Calculated properties

alpha-Ga2O3 (R-3c), neutral Ga vacancy, 40-atom cell by PBE -> net spin moment of the cell 2.999 μB, largest spin moment on one atom 0.405 μB
MoB₄(110) surface (Immm), 12.6 Å thick by r2SCAN -> density of states within about 0.2 eV of the Fermi level 0.201 states/eV per atom
w-BN(101̄0) surface, 11.0 Å thick by PBE -> calculated band gap 3.85 eV [experimental value: bulk BN (phase not stated): band gap = 6.0 eV (indirect)]
ScZn₃(0001) surface (P6₃/mmc), 6.6 Å thick by PBE (remark: doubtful) -> density of states within about 0.2 eV of the Fermi level 0.400 states/eV per atom
baddeleyite-type TaNO(001) surface, 7.7 Å thick by PBE0@PBE -> electron affinity 4.05 eV
ordered InSe₀.₅S₀.₅ (P2₁/m) by PBE+D3(BJ) -> mean spacing of the layers 4.114 Å
In2Ga2P3As (Cm) by HSEsol -> calculated band gap 1.38 eV
PdZrWS₆ (Cm), Bi substituting for S (site 3 of 6), on 1 of 18 sublattice sites by PBE (remark: doubtful: it includes the strain energy of another functional's geometry) -> substitution energy 1.11 eV
L21 Ru₂FeSn(110) surface, 4.3 Å thick by PBE (remark: doubtful: it includes the strain energy of another functional's geometry) -> surface energy 1.67 J/m2
SnPtS₂Se₂ (C2/m), atomically thin sheet, 2-layer-thick film by PBE -> calculated smallest direct gap 0.903 eV
Mn2PdNi (P4/mmm), (110) surface, 8.1 Å film by vdW-DF-C09 -> magnetic moment 2.17 μB/atom
W (Im-3m) by WC -> density of states within about 0.4 eV of the Fermi level 0.486 states/eV per atom, Drude plasma energy (mean over directions) 7.825 eV, resistivity times mean free path, ρλ (mean over directions) 7.846 10⁻¹⁶ Ω m² [experimental value: plasma energy = 6.2 eV (295 K, Drude fit); W (Im-3m): product of resistivity and mean free path = 10.1 10⁻¹⁶ Ω m² (film, by Fuchs' model, Fuchs-Sondheimer fit of resistivity against thickness)]
InI (Cmcm), atomically thin sheet, 2-layer-thick film by HSE06@PBE -> electron affinity 2.89 eV
BP (P6̄m2), neutral B on the P site (site 2 of 2), supercell of 36 atoms by HSEsol -> calculated gap between filled and empty levels 0.192 eV, net spin moment of the cell 0.012 μB, largest spin moment on one atom 0.002 μB
ordered Cd₀.₅Zn₀.₅Se (P3m1) by LDA -> volume 24.2 Å³/atom
ordered Na₀.₅Li₀.₅Si₂N₃ (Cm) by PBEsol -> density 3.058 g/cm³, mean distance to the nearest neighbour 1.798 Å, lattice constant a 5.417 Å, lattice constant b 9.387 Å, lattice constant c 4.834 Å, β of the conventional cell 90.11 °